Computed values

| crystal | symmetry | experiment | theory | result |
|---|---|---|---|---|
| orthorhombic YPdGe (010) | Imm2 | - | r2SCAN | surface energy 1.53 J m-2 |
| monoclinic ScB<sub>3</sub>O<sub>6</sub> | C2 | - | r²SCAN, harmonic | lowest Γ-point optical phonon frequency (r2SCAN, negative if imaginary) 154 1/cm; frequency of the top phonon branch at Γ at the r2SCAN level, ignoring LO-TO splitting 1525 1/cm; softest cell-doubling zone-boundary phonon in r2SCAN (imaginary frequencies given as negative) -32 1/cm; largest imaginary phonon frequency (r2SCAN, given as negative, 0 if none) -32 1/cm; phonon cutoff frequency from r2SCAN 1580 1/cm |
| trigonal Pd<sub>7</sub>Ag<sub>2</sub> | P-31m | - | r2SCAN | formation enthalpy -0.02 eV/atom |
| monoclinic NaInSi<sub>2</sub>O<sub>6</sub> | C2/c | volume 11.59 Å³/atom (diffraction) | r2SCAN | average volume per atom 11.6 Å³ per atom |